DFT results

rhombohedral aluminum carbide, +1.5% biaxial (11-20) strain at constant perpendicular cell length / DD-r²SCANH / calculated VBM–CBM gap 2.31 eV [lab value: unstrained Al4C3 (R-3m): band gap = 2.3 eV (single crystal, optical absorption)]
monoclinic ordered Mg0.25Cd0.5Hg0.25S in Pm, uniaxial strain ε = -1.2% along [001] / PBEsol / strain energy 0.510 meV per atom / applied uniaxial stress (σ > 0 for tension) -0.553 GPa
rhombohedral HgTlAs3O6 in R3 / HSE03 / θD^el 175.2 K
tetragonal BaMn2Sb2 in I4/mmm / PBEsol+SOC (remark: not the ground state) / DOS within ~0.2 eV of EF 0.877 states/eV per atom / maximum spin magnetic moment on a single atom 3.373 μ_B / max. abs. orbital moment on a single atom 0.050 μ_B [lab value: ordered moment = 3.83 μB (for Mn, at 6 K, by neutron diffraction, on a single crystal)]
trigonal Ca2GeS3 in P-3m1 / r²SCAN / harmonic average of the effective mass of holes over crystal directions 0.672 mₑ
anti-K2NiF4-type Ca4Bi2O / PBEsol (remark: doubtful) / static dielectric constant κ 33.4
tetragonal Hf4AgGa in I422 / PET-MAD-S 1.6 (machine-learned potential) / GH 44.91 GPa / polycrystalline Young's modulus (Hill) 118.4 GPa / C11 167.6 GPa / C12 84.35 GPa / C13 68.75 GPa / C33 195.6 GPa
hexagonal LaNiCuSi in P-6m2, with the lattice vectors of SrNiCuSi / r²SCAN / DOS within ~0.2 eV of EF 0.724 states/eV per atom
CsRbCa2As2 in P4mm, on the lattice of CsRbCa2P2 / r²SCAN / average nearest-neighbor distance ⟨dNN⟩ 3.122 Å / mean As-site bond distance (CN = 4) 2.934 Å
trigonal CaAg2As2 in P-3m1 / PBEsol / lowest zone-center optical phonon frequency (negative if imaginary) 49.43 cm^-1
Ti2NiAg in Fm-3m, on the lattice of Sc2NiAg / HSE06 / calculated VBM–CBM gap 0.00 eV
Fe3Ir4Ga in P4/mmm / WC / DOS within ~0.2 eV of EF 0.997 states/eV per atom / DOS spin polarization near EF -27.80 % / maximum spin magnetic moment on a single atom 3.098 μ_B
tetragonal CaPtAu2 in P4/mmm / optPBE-vdW / lowest zone-center optical phonon frequency (negative if imaginary) 85.01 cm^-1
face-centered cubic lead / PBEsol / C44 20.33 GPa / Poisson's ratio (Hill) 0.373 / longitudinal acoustic velocity (polycrystalline average) 2.387 km/s / aggregate shear-wave velocity VS 1.072 km/s / θD^el 116.0 K [lab value: C44 = 14 GPa (fcc, single crystal), Poisson's ratio = 0.44 (fcc), longitudinal speed of sound = 1960 m/s (298 K, rolled), transverse speed of sound = 700 m/s, or 0.7 km/s (293 K), Debye temperature = 86 K (average value)]
rhombohedral Te2Se in R3m, -3% biaxial (0001) strain at constant perpendicular cell length / LDA / strain energy 17.36 meV per atom / ⟨σ∥⟩ (tension positive) -3.321 GPa
monoclinic SbAsTe3 in Cm / rVV10 (remark: without LO-TO splitting) / maximum zone-center phonon frequency (no LO-TO splitting) 168 cm^-1
orthorhombic AuGaTeSe in I212121 / optB88-vdW / E_f -0.25 eV atom⁻¹
Zr3Pd4P4 in I-42m / r²SCAN / DOS within ~0.4 eV of EF 0.269 states/eV per atom
YScF6 in Fm-3m / DD-r²SCANH / calculated VBM–CBM gap 13.36 eV
In5NP2As2 in R3m, at 1 GPa / PBEsol / cell volume per atom 24.0 Å³/atom
monoclinic NaCN (sodium cyanide) in Cc / PBEsol / E_f -0.14 eV atom⁻¹ [lab value: NaCN (cubic, Fm-3m): formation enthalpy = -90.8 kJ/mol, or -0.314 eV/atom (298 K)]
CoPt4Ni in P4/mmm, +2.25% uniaxial strain along [100], other dimensions held / HISS / DOS within ~0.2 eV of EF 0.319 states/eV per atom / DOS spin polarization near EF -13.35 % / maximum spin magnetic moment on a single atom 2.527 μ_B / strain energy 8.618 meV per atom / applied uniaxial stress (σ > 0 for tension) 8.416 GPa
orthorhombic ZnAlPO in Pca21 / r²SCAN / ⟨ε∞⟩ 6.424 / directionally averaged long-wavelength refractive index 2.535
trigonal Ca2MgO3 in P-3m1 / LDA+U / harmonic average of the effective mass of holes over crystal directions 0.884 mₑ